DFT results

When MgFe₂B₂ (space group I4/mmm, No. 139) is calculated with PBEsol, the volume is 9.8 Å3/atom.
We ran r2SCAN+rVV10 on LiCaSb (space group Pnma, No. 62) and found that its volume is 24.2 Å3/atom.
We ran r2SCAN+rVV10 on AlOI (space group Pmmn, No. 59) and found that its volume is 19.1 Å3/atom.
We ran optB86b-vdW on SnO (space group P2₁3, No. 198) and found that its volume is 18.0 Å3/atom. When SnO (P4/nmm) is measured, the volume is 17.48 Å³/atom (diffraction).
When LiHCl₂ (space group Pmn2₁, No. 31) is calculated with r2SCAN, the volume is 17.0 Å3/atom.
When Nb₂BN (space group Cmcm, No. 63) is calculated with r2SCAN+rVV10, the volume is 11.0 Å3/atom.
We ran r2SCAN on Li₂Tl₂SiO₄ (space group C2, No. 5) and found that its volume is 15.5 Å3/atom.
We ran PBE on YNi (space group Cmcm) and found that its volume is 20.3 Å3/atom. In experiments on YNi (Pnma), the volume is 20.34 Å³/atom (diffraction).
When AlVO₄ (space group P1̄, No. 2) is calculated with r2SCAN, the volume is 14.4 Å3/atom.
When AgHg3SbO6 (space group R-3c) is calculated with r2SCAN, the volume is 15.4 Å3/atom. Measurements on AgHg3SbO6 (R-3c) find a volume of 15.32 Å³/atom (293 K, diffraction).
When Pb₂ZnTeO₆ (space group R3, No. 146) is calculated with r2SCAN, the volume is 13.0 Å3/atom.
We ran r2SCAN on La₂MgSnO₆ (space group R3̄, No. 148) and found that its volume is 12.9 Å3/atom.
When Na2CoInH6 (space group Fm-3m) is calculated with r2SCAN, the volume is 10.5 Å3/atom.
We ran PBE on ScRhZn₂ (space group Fm3̄m, No. 225) and found that its volume is 15.5 Å3/atom.
We ran r2SCAN on Li₇Cu₄Si₄ (space group P4̄3m, No. 215) and found that its volume is 12.8 Å3/atom.
We ran r2SCAN on YCdIn₂ (space group P4/mmm, No. 123) and found that its volume is 23.9 Å3/atom.
We ran r2SCAN on wurtz-kesterite Cu₂ZnSnS₄ and found that its volume is 19.8 Å3/atom. As measured, Cu2ZnSnS4 (I-4) has a volume of 20.02 Å³/atom (293 K, diffraction).
When RbBi₂F₇ (space group Cmm2, No. 35) is calculated with PBE0, the volume is 18.7 Å3/atom.
When ErMoC₂ (space group Pnma, No. 62) is calculated with r2SCAN, the volume is 12.7 Å3/atom.
We ran r2SCAN+rVV10 on BaTh₂P₃ (space group P3̄m1, No. 164) and found that its volume is 28.0 Å3/atom.
We ran r2SCAN on wurtzite LiBr and found that its volume is 25.0 Å3/atom. Experimentally, LiBr (Fm-3m) has a volume of 20.81 Å³/atom (diffraction).
When Sr5Hg7Ti12O36 (space group P-1) is calculated with r2SCAN, the volume is 11.6 Å3/atom.
We ran r2SCAN on Li₂Cu₃Be (space group R3̄m, No. 166) and found that its volume is 12.4 Å3/atom.
We ran HSE06+D3 on Sr₃Pb₅TeBr₁₄ (space group Cm, No. 8) and found that its volume is 30.1 Å3/atom.
When Nb₂BeN (space group Cmcm, No. 63) is calculated with r2SCAN, the volume is 11.8 Å3/atom.
We ran r2SCAN+rVV10 on NaTa₃S₆ (space group R32, No. 155) and found that its volume is 21.0 Å3/atom.
When CsZnAs (space group P6₃/mmc, No. 194) is calculated with r2SCAN+rVV10, the volume is 30.1 Å3/atom.
We ran r2SCAN+rVV10 on KTe₃ (space group C2/m, No. 12) and found that its volume is 40.6 Å3/atom.
We ran HSE06 on YSnSbO₆ (space group P2₁/c, No. 14) and found that its volume is 12.4 Å3/atom.
When wurtzite-derived BeSiN₂ is calculated with r2SCAN, the volume is 8.3 Å3/atom. Experimentally, BeSiN2 (Pna21) has a volume of 8.36 Å³/atom (diffraction).
When CsInH₄ (space group I4̄2m, No. 121) is calculated with r2SCAN+rVV10, the volume is 23.7 Å3/atom.
We ran r2SCAN+rVV10 on K2S3 (space group Cmc21) and found that its volume is 26.4 Å3/atom. In experiments on it, the volume is 27.08 Å³/atom (diffraction).